First-principles data

According to DFT-PBEsol, InAl$_2$P$_3$ [Imm2] (+2.4% biaxial strain in the (001) plane) has an E$_{strain}$ of 8.386 meV atom⁻¹ and an average in-plane stress (tensile positive) of 2.527 GPa.
At the hybrid DFT (HSE06) level, Ru$_2$Rh [R32] shows a mean atomic volume of 13.3 Å³ per atom.
According to TASK, YTeH [C2/m] (remark: doubtful) has a conduction-band effective mass of 2.44 mₑ.
At the DFT-PBEsol level, HgGaAlSe$_4$ [I-4] shows a conduction-band effective mass of 0.14 mₑ.
At the r2SCAN+SOC level, Mg$_4$CuGa [I422] (+3% biaxial strain in the (100) plane, other dimensions held) shows a DOS within ~0.2 eV of E$_F$ of 0.344 states/eV per atom, an E$_{strain}$ of 11.66 meV atom⁻¹ and an average in-plane stress (tensile positive) of 3.132 GPa.
At the r2SCAN+rVV10 level, TiAl3-type VPt$_3$ shows a total magnetic moment per atom of 0.25 Bohr magnetons per atom. Experimentally, it has a saturation moment per atom of 0.025 μB (4.2 K, high-field magnetization to 150 kOe).
At the DFT-PBEsol level, MnMoN2 [P63/mmc] (remark: not the ground state) shows a ΔH$_f$ of -0.40 eV/atom.
At the hybrid DFT (HSE06) level, Ru3CN2 [Amm2] shows a lowest Γ-point phonon frequency excluding acoustic modes (imaginary reported as negative) of -141.8 1/cm.
At the WC level, KInO$_2$ [P6$_3$/mmc] shows a mean atomic volume of 14.4 Å³ per atom.
According to r2SCAN+SOC, TaNbW$_2$ [P2/m] has a ΔH$_f$ of -0.05 eV/atom.
According to DFT (r2SCAN), Mg2HgZnSe4 [P-4m2] has a ΔH$_f$ of -0.99 eV/atom.
At the DFT-PBEsol level, In$_2$AlP$_2$As [P3m1] shows a ΔH$_f$ of -0.29 eV/atom.
At the rVV10 level, Sn$_4$S$_7$Te [Pm] shows a mean atomic volume of 25.0 Å³ per atom.
According to hybrid DFT (HSE06), SbAsV2O8 [P2] has a theoretical density of 3.403 g/cm3, a mean nearest-neighbor separation of 1.721 Å, a unit cell dimension a of 5.289 Å, a lattice parameter b of 5.949 Å, a lattice constant c of 6.657 Å and a lattice angle β of the conventional cell of 96.47 deg.
At the PBE0 level, CaTe [Pm-3m] shows a theoretical minimum direct band gap of 1.062 eV.
At the hybrid DFT (HSE06) level, rock-salt ZnO (-0.75% uniaxial strain along [001]) shows a theoretical electronic band gap of 2.50 eV. In the lab, unstrained ZnO (P63mc) shows a band gap of 3.2 eV (bulk).